Simulation summary

tetragonal Li2NiH4 [I4/mmm, no. 139]
functional: GW (G0W0 from PBE)
computed band gap: 1.4 eV

ordered In0.5Ga0.5S, 2D form, on the lattice of InGaSe2
functional: HSE06 hybrid DFT
computed band gap: 1.8 eV

orthorhombic Ti2HfCN2 [Imm2, no. 44], -1% uniaxial strain along [100]
functional: GGA-PBEsol
computed band gap: 0.0 eV

Ti3AlN [Pm-3m], on the lattice of Ti3InN
functional: GGA-PBEsol
computed band gap: 0.0 eV

Al2GaP3 [Cc], +1.5% biaxial strain in the (001) plane
functional: HSE06@PBE
computed band gap: 2.2 eV

Ruddlesden-Popper Ba2PbO4
functional: GW (G0W0 from PBE)
computed band gap: 1.9 eV
expt.: optical gap = 1.45 eV (from a Tauc plot, at an unstated temperature, by diffuse reflectance, on a powder)

wurtzite MgTe, -3.6% biaxial strain in the (0001) plane
functional: GGA-PBE
computed band gap: 2.3 eV
expt.: unstrained MgTe (β, wurtzite, P63mc): band gap = 3.49 eV (direct)

TiGe [F-43m]
functional: PW91
computed band gap: 0.2 eV

tetragonal ordered Hf0.5Zr0.5GeO4 [I-4m2, no. 119], -4.5% biaxial strain in the (001) plane, other dimensions held
functional: GGA-PBEsol
computed band gap: 4.6 eV

Sc2AlGaN4 [P-1], P-1 order with 60% unlike pairs
functional: GGA-PBE
computed band gap: 1.0 eV

tetragonal Ga2PN [P-4m2, no. 115], P-4m2 order
functional: GGA-PBEsol
computed band gap: 0.0 eV

rhombohedral Ba2LaTaO6 [R-3, no. 148], -0.75% uniaxial strain along [0001]
functional: HSE06@PBE
computed band gap: 5.3 eV

rock salt LiBr
functional: GGA-PBEsol
computed band gap: 4.9 eV
expt.: band gap = 7.95 eV (NaCl structure)

SrZrO3 [Pm-3m], on the lattice of SrRuO3
functional: GGA-PBE
computed band gap: 3.6 eV

trigonal Sn4PtTe10 [P-3m1, no. 164]
functional: HSE06 hybrid DFT
computed band gap: 0.0 eV

K4ZnP2 [R-3m]
functional: GGA-PBE
computed band gap: 1.0 eV

Ca2SnZrO6 [Fm-3m]
functional: HSE06@PBE
computed band gap: 5.4 eV

orthorhombic Ti2N2O [Cmc2_1, no. 36], -0.75% biaxial strain in the (010) plane
functional: AM05
computed band gap: 2.1 eV

trigonal Si4C3Ge [P3m1, no. 156]
functional: r2SCAN+rVV10+SOC
computed band gap: 0.0 eV

monoclinic ordered CGe0.5Si0.5 [C2/m, no. 12]
functional: vdW-DF-cx
computed band gap: 0.0 eV

Pb3SnTe4 [Cmmm]
functional: PBE0
computed band gap: 1.3 eV

Ba3Al2TiO8 [Cm], +0.5% biaxial strain in the (001) plane
functional: r2SCAN meta-GGA
computed band gap: 2.8 eV

Ba2SrTi3O9 [P4mm]
functional: vdW-DF-cx
computed band gap: 1.8 eV

Zn4TeSe3 [P-43m], at 2 GPa
functional: HSE06@PBE
computed band gap: 2.0 eV

monoclinic ordered Zr0.25Ti0.75O2 [C2/m, no. 12], at 6 GPa
functional: DFT-LDA
computed band gap: 1.9 eV

tetragonal Sr2AlNbO6 [P4/mmm, no. 123], +0.8% biaxial strain in the (001) plane
functional: PBE0@PBE
computed band gap: 3.2 eV

Ru2IrAg [C2/m]
functional: GGA-PBE
computed band gap: 0.0 eV

W2MoO9 [Cmmm], -1% biaxial strain in the (001) plane
functional: HSE06@PBE
computed band gap: 1.9 eV

monoclinic HfSSe [P2/m, no. 10], -0.5% uniaxial strain along [001]
functional: rev-vdW-DF2
computed band gap: 0.5 eV

rhombohedral ScInGa2O6 [R3, no. 146], +1.5% biaxial strain in the (0001) plane
functional: HSEsol
computed band gap: 3.9 eV

tetragonal PdMnO2 [P4/mmm, no. 123]
functional: WC
computed band gap: 0.0 eV

Sn3Se5S, 2D form, +2% biaxial strain in its plane
functional: HSE06 hybrid DFT
remark: doubtful: the k-points may have missed a band edge, or a crossing of bands
computed band gap: 1.7 eV